Calculated properties

HgSnSeTe in Pmm2 / DFT (PBEsol) (remark: without LO-TO splitting) / highest Γ-point phonon frequency: 122 cm^-1
TaNaN$_{2}$ in R$\bar{3}$m, ε$_{biax}$ = +4.5% in the (0001) plane / DFT (PBEsol) / lattice strain Δd/d$_{0}$ of the (0001) planes: -1.746 %
Cu$_{3}$Ba$_{2}$LuO$_{6}$ in P4/mmm, +0.8% [001] uniaxial strain / PET-OMat-S (machine-learned potential) / cell volume per atom: 15.1 Å³ per atom [expt.: unstrained Cu3Ba2LuO6 (P4/mmm): volume 14.55 Å³/atom (diffraction)]
Zr$_{2}$GeSiO$_{8}$ in P$\bar{4}$m2, ε$_{biax}$ = +1.5% in the (100) plane / rigid-ion Morse (force field) / cell volume per atom: 25.7 Å³ per atom